YCu2 (Imma, No. 74) by RPBE => C33 109 GPa, C44 14.7 GPa, C66 15.5 GPa
Ti3GeC2 (P6_3/mmc, No. 194) by MS2 => C33 355 GPa, C44 145 GPa, C66 144 GPa
post-perovskite CaPtO3 by AM05 => C33 318 GPa, C44 64.1 GPa, C66 81.6 GPa
cubic diamond (C) by r2SCAN+rVV10 => C33 1114 GPa, C44 590 GPa, C66 590 GPa [lab value: C44 577 GPa (cubic, single crystal)]
AgAuTe4 (P2/c) by AM05 => C33 87.1 GPa, C44 17.7 GPa, C66 30.5 GPa
AlB2-type CrB2 by PBE+D3 => C33 469 GPa, C44 171 GPa, C66 248 GPa [lab value: C33 343.3 GPa (single crystal, 300 K, rectangular parallelepiped resonance), C44 143.1 GPa (single crystal, 300 K, rectangular parallelepiped resonance), C66 233.2 GPa (single crystal, 300 K, rectangular parallelepiped resonance)]
chalcopyrite ZnSnAs2 (I-42d) by r2SCAN => C33 95.7 GPa, C44 46.5 GPa, C66 46.5 GPa
otavite (CdCO3) (R-3c, No. 167) by r2SCANh => C33 110 GPa, C44 37.1 GPa, C66 47.7 GPa
chalcopyrite CuInSe2 (I-42d) by LAK => C33 74.0 GPa, C44 32.7 GPa, C66 29.6 GPa
Nb4AlC3 (P6_3/mmc, No. 194) by PBE0 => C33 368 GPa, C44 182 GPa, C66 174 GPa
zinc-blende ZnSe (F-43m) by HSE06 => C33 86.5 GPa, C44 40.1 GPa, C66 40.1 GPa [lab value: C44 44.1 GPa (cubic ZnS structure)]
L12 ScAl3 (Pm-3m, No. 221) by HSEsol => C33 204 GPa, C44 81.6 GPa, C66 81.6 GPa
CsCl-type TlBr (Pm-3m, No. 221) by revPBE => C33 30.1 GPa, C44 2.3 GPa, C66 2.3 GPa [lab value: C44 7.56 GPa (cubic, single crystal, 293 K)]
PbFeO(BO3) (Pnma, No. 62) by LAK => C33 129 GPa, C44 69.3 GPa, C66 44.2 GPa
ReB4 (P6_3/mmc, No. 194) by rVV10 => C33 986 GPa, C44 164 GPa, C66 223 GPa
HfB2O5 (P21/c) by revPBE+D3 => C33 432 GPa, C44 149 GPa, C66 125 GPa
triclinic CuWO4 by HSEsol => C33 209 GPa, C44 84.0 GPa, C66 81.2 GPa
TiFe (Pm-3m, No. 221) by vdW-DF-cx => C33 414 GPa, C44 78.6 GPa, C66 78.6 GPa [lab value: C44 74.9 GPa (B2 (CsCl type), ultrasonic resonance and velocity)]
CsCl-type TmCd by rVV10 => C33 79.2 GPa, C44 44.4 GPa, C66 44.4 GPa
strontianite (SrCO3) (Pnma, No. 62) by B3LYP => C33 98.6 GPa, C44 33.4 GPa, C66 24.3 GPa
MgCr2O4 (Cmcm, No. 63) by r2SCAN+D3 => C33 395 GPa, C44 135 GPa, C66 138 GPa
Pt (Fm-3m, No. 225) by vdW-DF2 => C33 202 GPa, C44 27.1 GPa, C66 27.1 GPa [lab value: C44 76.5 GPa (single crystal, 300 K)]
Ca3Cr2Si3O12 (Ia-3d, No. 230) by B3LYP => C33 298 GPa, C44 85.5 GPa, C66 85.5 GPa [lab value: C44 84 GPa (uvarovite, garnet, single crystal, 298 K)]
half-Heusler ZrCoSb (F-43m) by vdW-DF3-opt2 => C33 278 GPa, C44 68.3 GPa, C66 68.3 GPa